| Crystal | Symmetry | System | Functional | Remark | Result | experiment |
|---|---|---|---|---|---|---|
| orthorhombic TaMo3S8 | Imm2, No. 44 | -0.75% (010) biaxial strain | GFN1-xTB (tight binding) | doubtful: it relaxed to a cell whose proportions differ from the given one's by over 8% | mean atomic volume 17.2 Å³ per atom | - |
| trigonal NbZr2O6 | P-3m1, No. 164 | +1.2% (0001) biaxial strain | WC | - | mean atomic volume 10.8 Å³ per atom | - |
| monoclinic sodium chromite | C2/m, No. 12 | - | PBEsol | - | mean atomic volume 10.0 Å³ per atom | - |
| orthorhombic Mg2CuZnO4 | Amm2, No. 38 | - | MACE-MPA-0 (machine-learned potential) | - | E_form -1.87 eV per atom | - |
| tetragonal PbWO5 | I4mm, No. 107 | - | PBEsol | - | calculated lowest direct band-gap energy E_dir 0.743 eV | - |
| cubic TiCo | Pm-3m, No. 221 | - | PBE | not the ground state | DOS near E_F (about ±0.2 eV) 0.865 states/eV per atom; average Fermi velocity 3.464 10⁵ m/s; maximum spin magnetic moment on a single atom 0.953 μ_B | - |
| monoclinic CoPd2NiGe4 | Pm, No. 6 | - | LDA | - | minimum first-shell coordination distance d_min of Co 2.360 Å; maximum first-shell bond length around cobalt 2.896 Å | - |
| trigonal SnMoS2Se2 | P3m1, No. 156 | -1.6% (0001) biaxial strain | PBE+D3(BJ) | doubtful: the k-mesh, or the interpolation on it, may be too coarse | unit-cell parameter c 12.48 Å; density 5.881 g/cm3; average nearest-neighbor distance 2.547 Å; minimum first-shell coordination distance d_min of Sn 2.551 Å; maximum first-shell bond length around tin 2.733 Å; strain perpendicular to the (0001) plane 2.215 % | - |
| rhombohedral cadmium titanate | R3c, No. 161 | - | PBEsol | - | mean atomic volume 11.2 Å³ per atom | CdTiO3 (Pna21): volume 11.03 Å³/atom (diffraction) |
| tetragonal Pt2Ni3 | I4/mmm, No. 139 | - | PBE | - | E_form -0.01 eV per atom | - |
| CuI | - | sheet, -1.5% uniaxial strain in its plane, at right angles to a shortest lattice vector | PBE | - | valence band maximum below the vacuum level 4.74 eV | - |
| monoclinic CdSCl | P2_1/m, No. 11 | - | LDA | doubtful: it includes the strain energy of another functional's geometry | E_form -0.79 eV per atom | - |
| monoclinic MoNbVSi6 | P2, No. 3 | - | rev-vdW-DF2 | doubtful: the k-mesh, or the interpolation on it, may be too coarse | DOS near E_F (about ±0.2 eV) 0.391 states/eV per atom | - |
| L10 NiFe | P4/mmm, No. 123 | - | WC | - | net magnetization 1.56 μB/atom | Fe0.5Ni0.5 (alloy, Fm-3m): saturation moment per atom 1.69 μB (experimental value quoted from Swartzendruber et al.) |
| hexagonal DyFe3BC2 | P6_3mc, No. 186 | - | PBE | - | lattice parameter a 3.346 Å; unit-cell parameter c 16.29 Å | - |
| cubic Tl6NbAsSe8 | P-43m, No. 215 | - | PBE | - | reciprocal of the direction-averaged inverse hole effective mass 1.115 m_e | - |
| TiAsCl | P3m1 | +0.5% biaxial strain in the (0001) plane | LDA | - | energy relative to the unstrained structure 0.426 meV per atom; direction-averaged in-plane stress σ_ip (positive for tension) 0.691 GPa | - |
| cubic OsNi2Si | Fm-3m, No. 225 | cell parameters taken from FeNi2Si | AM05 | - | calculated band gap E_g 0.00 eV | - |
| L12 Ni3Ge | Pm-3m | on the lattice of Ni3Si | MACE-MPA-0 (machine-learned potential) | without LO-TO splitting | ω_max(Γ) 304 cm⁻¹ | - |
| monoclinic CaBAs | C2/m, No. 12 | -1.2% (001) biaxial strain | PBEsol | - | calculated band gap E_g 0.00 eV | - |
| orthorhombic MgSiN2 | Pna21 | -3% biaxial strain in the (100) plane | PBEsol | - | reciprocal of the direction-averaged inverse hole effective mass 1.361 m_e; energy relative to the unstrained structure 21.49 meV per atom; direction-averaged in-plane stress σ_ip (positive for tension) -10.79 GPa | - |
| In2GaN3 | Imm2 | - | PBEsol | - | mean atomic volume 14.0 Å³ per atom | - |
| tetragonal ordered Ga0.5Al0.5P | P-4m2, No. 115 | +0.8% [100] uniaxial strain | GFN1-xTB (tight binding) | - | mean atomic volume 22.0 Å³ per atom | - |
| orthorhombic KNaNiF4 | Fmm2, No. 42 | -1.5% (001) biaxial strain | CHGNet 0.3.0 (machine-learned potential) | - | energy relative to the unstrained structure 2.083 meV per atom; direction-averaged in-plane stress σ_ip (positive for tension) -1.619 GPa | - |